DFT results

Compound, Symmetry, measured, Method, Result
Ti2PTe2, "R-3m, #166", -, r2SCAN+D4, E_form -1.0 eV per atom
Ca(ClO4)2, P-1, -, r2SCAN meta-GGA, "calculated smallest direct band-gap energy Eg,dir 6.63 eV"
Fe2O3, Cmc21, Fe2O3 (R-3c): formation enthalpy -824.2 kJ/mol, r2SCAN+U, E_form -1.6 eV per atom
Rb2WO4, Cmcm, -, DFT (PBE), mass per unit volume 4.31 g/cc; ΔE vs. competing phases 2 meV/atom; cohesive energy 5.42 eV per atom
KAg2PS4, I-42m, -, DFT (PBE), mass per unit volume 3.66 g/cc; ΔE vs. competing phases -23 meV/atom; cohesive energy 3.19 eV per atom
VP2S6, "Fdd2, #43", -, r2SCAN+rVV10, E_form -0.5 eV per atom
BaGe2S5, "Cm, #8", -, r2SCAN+rVV10, E_form -1.0 eV per atom
Mo7O(P2O7)6, "Pm, #6", -, r2SCAN+U, calculated band gap 1.0 eV
NaBr2, "C2/m, #12", -, r2SCAN meta-GGA, calculated band gap 2.1 eV
rock-salt PbTe, Fm-3m, "volume 33.36 Å³/atom (120 K, diffraction)", r2SCAN+rVV10, average volume per atom 34 A^3/atom
LuCr2O7, "P1, #1", -, r2SCAN+U, average volume per atom 19 A^3/atom
Ba2Cu2Cd2S5, "C2/m, #12", band gap 2.21 eV (UV-vis diffuse reflectance), r2SCAN meta-GGA, calculated band gap 1.5 eV